Calculated properties

* monoclinic TaMoSe4 (Cm), (100)-plane biaxial strain: -1%: PBE+D3(BJ) volume 19.9 Å³ per atom
* orthorhombic Tl2MnCrF7 (Imma): PBE+U net magnetization 0.73 Bohr magnetons per atom
* monoclinic Al6AsP2Sb3 (Cm), +0.8% uniaxial deformation along [001]: DFT-PBE mh* (harmonic average over directions) 0.210 mₑ, strain energy Es 0.511 meV atom⁻¹, uniaxial stress (+ tensile, − compressive) 0.774 GPa
* orthorhombic HfTiGe2Si2 (F222): LAK (remark: doubtful: it includes the strain energy of another functional's geometry) formation energy per atom -0.28 eV atom⁻¹
* monoclinic BeHgZn2Te4 (C2), (001)-plane biaxial strain: +2.4%: DFT-PBEsol longest Hg–X distance (X = first-shell neighbor) 2.816 Å, out-of-plane strain ε⊥ for the (001) orientation -1.659 %
* L12 Ni3Ge (Pm-3m): DFT-PBEsol length of lattice vector a 3.528 Å, theoretical density 9.402 g cm⁻³, mean nearest-neighbour distance 2.495 Å; vs measured: a = 3.57 Å (ordered Cu3Au type)
* rhombohedral AgCu5Al2 (R-3m): DFT-PBEsol D(E) averaged from about 0.2 eV below to about 0.2 eV above EF 0.267 states/eV per atom
* monoclinic GaAsP2S6 (P21): SCAN (remark: doubtful: it includes the strain energy of another functional's geometry) formation energy per atom -0.25 eV atom⁻¹
* monoclinic MgZn2O3 (Cc), uniaxially strained by -4.5% along [001], zero transverse strain: DFT-PBEsol mh* (harmonic average over directions) 0.782 mₑ, strain energy Es 15.15 meV atom⁻¹, uniaxial stress (+ tensile, − compressive) -8.821 GPa
* hexagonal MoN (molybdenum mononitride) (P63/mmc): PET-OMAD-S (machine-learned potential) relative energy E_rel (reference: P63mc structure) 17.56 meV atom⁻¹
* cubic silver niobate: MACE-MPA-0 (machine-learned potential) formation energy per atom -1.90 eV atom⁻¹
* orthorhombic MgCd3S2Se2 (Amm2): DFT-PBEsol mh* (harmonic average over directions) 0.279 mₑ
* Ni (nickel): DFT (LDA) B0 254 GPa; vs measured: bulk modulus 177.3 GPa (293 K, unmagnetised, soft)
* rhombohedral MgHgZn4S6 (R3m): PET-OMat-S (machine-learned potential) (remark: without LO-TO splitting) ω_max(Γ) 377 cm^-1
* rhombohedral BaMn2V2O8 (R-3): DFT-r2SCAN maximum site-projected spin moment 4.440 μB
* monoclinic Mg3CdZn4Se8 (Pm): DFT-PBE volume 25.6 Å³ per atom
* tetragonal Ni2Cu3Al5 (P4/mmm): DFT-r2SCAN D(E) averaged from about 0.2 eV below to about 0.2 eV above EF 0.214 states/eV per atom
* trigonal SnGeSSe3 (P3m1), +1% uniaxial deformation along [1-100]: PET-MAD-S 1.6+D3(BJ) (machine-learned potential) volume 23.8 Å³ per atom
* trigonal InYAl2N4 (P3m1): DFT-PBE computed minimum direct energy gap 1.402 eV
* TiN (titanium nitride), -3.6% uniaxial deformation along [111]: DFT-PBEsol volume 9.2 Å³ per atom; vs measured: unstrained TiN (Fm-3m): volume 9.51 Å³/atom (diffraction)
* orthorhombic Ba2Ir2N3F3 (Fmm2): DFT-PBE (remark: doubtful) unit cell dimension b 13.74 Å
* rhombohedral antimony (R-3m): DFT-PBEsol theoretical density 6.782 g cm⁻³, mean nearest-neighbour distance 2.933 Å, length of lattice vector a 4.324 Å, cell length c 11.04 Å, average nearest-neighbor distance at the 6-coordinate Sb site 3.111 Å; vs measured: density 6.697 g/cm³ (α (rhombohedral), 299 K), a = 4.299, c = 11.251 Å (A7, 293 K)
* trigonal LaLuO3 (lanthanum lutetium oxide) (P3m1): revPBE volume 15.0 Å³ per atom
* cubic Y3ScCu4 (Im-3m): DFT-PBEsol volume 19.2 Å³ per atom